Computed values

Task: estimate the DFT-r2SCAN result for Ga7Pd3 (space group Im-3m, cubic).
Answer: atomic volume 16.9 A^3/atom

Q: What does DFT-r2SCAN give for Nb3C2HS (space group P-3m1, trigonal)?
A: The atomic volume is 12.3 A^3/atom.

Q: What does DFT-r2SCAN give for Pt2Ni3 (space group P-1, triclinic)?
A: The atomic volume is 12.7 A^3/atom.

Task: estimate the DFT-r2SCAN result for BeSiAsP (space group Cc).
Answer: atomic volume 17.8 A^3/atom

Q: What does r²SCAN+rVV10 give for BaHfN2 (space group P63/mmc)?
A: The atomic volume is 15.3 A^3/atom.

Task: estimate the DFT-r2SCAN result for AlAcO3 (space group Pm-3m, cubic).
Answer: atomic volume 11.5 A^3/atom

Task: estimate the SCAN result for wurtzite GaAs (space group P63mc, hexagonal).
Answer: atomic volume 22.7 A^3/atom
In experiments on GaAs (F-43m), the volume is 22.59 Å³/atom (diffraction).

Task: estimate the DFT-r2SCAN result for Li2HgSiO4 (space group I-42m).
Answer: atomic volume 11.1 A^3/atom

Q: What does DFT-r2SCAN give for CaW6O12 (space group R-3)?
A: The atomic volume is 12.6 A^3/atom.

Q: What does r²SCAN+rVV10 give for LiGeO2F (space group P21/m)?
A: The atomic volume is 8.8 A^3/atom.

Q: What does DFT (LDA) give for MoOsIrPt (space group P2/m)?
A: The atomic volume is 14.2 A^3/atom.

Task: estimate the r²SCAN+rVV10 result for CuLaTe2 (space group P21/c, monoclinic).
Answer: atomic volume 27.7 A^3/atom